| Crystal | Space group | Case | Method | Remark | Result | experiment |
|---|---|---|---|---|---|---|
| Cd4Te3Se | P-43m | +1% biaxial strain in the (111) plane, other dimensions held | DFT-HSE06 | - | computed smallest direct gap 0.962 eV | - |
| CaCdGe | P-62m | using the CaCdPb cell parameters | DFT-PBEsol | - | mean distance to the nearest neighbour 3.021 Å; mean distance from the Ge site to its 9 nearest neighbours 3.159 Å | - |
| Ba2H3NO6 | P-62m | (0001) in-plane biaxial strain of +2.4% | DFT-PBEsol | - | strain normal to the (0001) plane -1.438 % | - |
| GaHg2Ni3 | P4/mmm | - | MACE-MPA-0 (machine-learned potential) | - | energy of formation 0.01 eV/atom | - |
| Cu2O | Pn-3m | +2.25% [001]/[110] shear strain | rigid-ion Morse (force field) | - | energy relative to the unstrained cell 0.405 meV/atom; shear stress 0.446 GPa | - |
| violarite (FeNi2S4) | Fd-3m | +1.5% (111) biaxial strain, out-of-plane dimension fixed | DFT-PBEsol | - | density of states within about 0.4 eV of the Fermi level 0.578 states/eV per atom; energy relative to the unstrained cell 5.946 meV/atom; mean in-plane stress, positive in tension 4.503 GPa | - |
| Ag3Si2Y | P6/mmm | - | DFT-PBEsol | - | volume 18.1 Å³/atom | - |
| HgBe3S3Se | P3m1 | - | SCAN | - | computed band gap 1.50 eV | - |
| FeNi6Pt | Pmm2 | - | MACE-MPA-0 (machine-learned potential) | - | shear modulus (Hill average) 81.40 GPa; Young's modulus (Hill average) 215.8 GPa | - |
| S3Sb4Te3 | C2/m | (001) in-plane biaxial strain of -1% | PBE+D3(BJ) | - | longest distance from Sb to its first shell of neighbours 3.057 Å; strain normal to the (001) plane 0.798 % | - |
| Al4CuPt3 | R3 | - | DFT-PBEsol | - | density of states within about 0.2 eV of the Fermi level 0.244 states/eV per atom | - |
| AsCl3 | R-3 | external pressure of 1 GPa | optB88-vdW | - | volume 26.0 Å³/atom | - |
| Ti3VSi8 | Amm2 | -2.4% biaxial strain in the (001) plane, other dimensions held | DFT-r2SCAN | - | density of states within about 0.4 eV of the Fermi level 0.318 states/eV per atom; energy relative to the unstrained cell 22.71 meV/atom; mean in-plane stress, positive in tension -11.54 GPa | - |
| CdO7Zn6 | C2/m | - | DFT-r2SCAN | doubtful: it includes the strain energy of another functional's geometry | energy of formation -1.46 eV/atom | - |
| MnPt | P4/mmm | - | LAK | doubtful: the run may have ended in a false, metastable or unconverged electronic or spin state | density of states within about 0.4 eV of the Fermi level 0.332 states/eV per atom; largest spin moment on one atom 3.944 μB | ordered moment 4.3 μB (for Mn, neutron diffraction) |
| PtSSe | - | sheet, +1.5% biaxial strain in its plane | DFT-PBEsol | - | energy relative to the unstrained cell 5.250 meV/atom; mean in-plane stress, positive in tension 1.498 N/m | - |
| CaO6SrTi2 | P4mm | (001) in-plane biaxial strain of +1.2% | DFT (LDA) | - | computed smallest direct gap 2.229 eV | - |
| Co4NbTa | P-6m2 | - | DFT-PBE | - | density of states within about 0.4 eV of the Fermi level 1.476 states/eV per atom; spin polarisation near the Fermi level -8.77 %; largest spin moment on one atom 0.770 μB | - |
| FeNi | C2/m | (100) in-plane biaxial strain of +0.75% | PET-OMat-S (machine-learned potential) | - | energy relative to the unstrained cell 1.264 meV/atom; mean in-plane stress, positive in tension 2.415 GPa | - |
| cubic SrSnO3 | Pm-3m | +1% uniaxial strain along [001] | HSE06@PBE | - | computed band gap 2.61 eV | unstrained SrSnO3 (Pnma): band gap 4.1 eV |
| CGe2K2S | P3m1 | - | DFT (LDA) | - | computed band gap 0.00 eV | - |
| hcp Ti | - | uniaxially strained by +1.5% along [1-100], zero transverse strain | DFT (LDA) | without LO-TO splitting | top optical phonon 196 cm-1 | - |
| FInO | Fddd | +1.5% (010) biaxial strain, out-of-plane dimension fixed | HSE06@PBE | - | computed band gap 2.62 eV | - |
| Al2AsGaP2 | P3m1 | - | PET-OMAD-S (machine-learned potential) | - | volume 21.1 Å³/atom | - |